Simulation summary

[DFT (LDA)] ordered Hg0.5Zn0.5S [P3m1], on the lattice of HgZnSe2 (remark: without LO-TO splitting): highest zone-center phonon frequency = 269 cm-1
[DFT (PBE)] tetragonal tungsten disilicide [I4/mmm] (remark: without LO-TO splitting): highest zone-center phonon frequency = 439 cm-1; vs observed: WSi2 (I4/mmm): highest zone-centre phonon 450 cm⁻¹ (film, Raman scattering)
[PET-MAD-S 1.6 (machine-learned potential)] cassiterite (tin dioxide), at 4.5 GPa (remark: without LO-TO splitting): highest zone-center phonon frequency = 786 cm-1; vs observed: SnO2 (rutile, P42/mnm) at ambient pressure: highest zone-centre phonon 782 cm⁻¹ (single crystal, B2g)
[DFT (LDA)] WZ aluminum arsenide (remark: without LO-TO splitting): highest zone-center phonon frequency = 363 cm-1; vs observed: AlAs (zinc blende, F-43m): highest zone-centre phonon 363 cm⁻¹ (Raman)
[PET-MAD-S 1.6 (machine-learned potential)] HfMoSe5 [I4mm] (remark: without LO-TO splitting): highest zone-center phonon frequency = 292 cm-1
[PET-OMat-S (machine-learned potential)] ordered Sn0.5Ge0.25Si0.25 [Pmm2], -1% biaxial strain in the (001) plane (remark: without LO-TO splitting): highest zone-center phonon frequency = 327 cm-1
[PET-OMat-S (machine-learned potential)] AuCoCu2P2 [Pmn2_1] (remark: without LO-TO splitting): highest zone-center phonon frequency = 380 cm-1
[DFT (r2SCAN)] ordered AlP0.5As0.5 [P3m1], +1% biaxial strain in the (0001) plane (remark: without LO-TO splitting): highest zone-center phonon frequency = 465 cm-1
[DFT (PBEsol)] ordered LiIn0.5Al0.5 [Fm-3m] (remark: without LO-TO splitting): highest zone-center phonon frequency = 352 cm-1
[DFT (PBEsol)] zinc-blende Si0.5Ge0.5, -1% biaxial strain in the (001) plane (remark: without LO-TO splitting): highest zone-center phonon frequency = 413 cm-1; vs observed: Si0.5Ge0.5 (diamond-type random alloy, Fd-3m): highest zone-centre phonon 490 cm⁻¹ (film, 300 K, Raman scattering)
[DFT (PBE)] CdS3Zn2 [Imm2], +0.5% biaxial strain in the (100) plane (remark: without LO-TO splitting): highest zone-center phonon frequency = 306 cm-1
[DFT (r2SCAN)] anatase titanium dioxide, +1% biaxial strain in the (001) plane (remark: without LO-TO splitting): highest zone-center phonon frequency = 608 cm-1; vs observed: unstrained TiO2 (anatase, I41/amd): highest zone-centre phonon 639 cm⁻¹ (powder, Raman)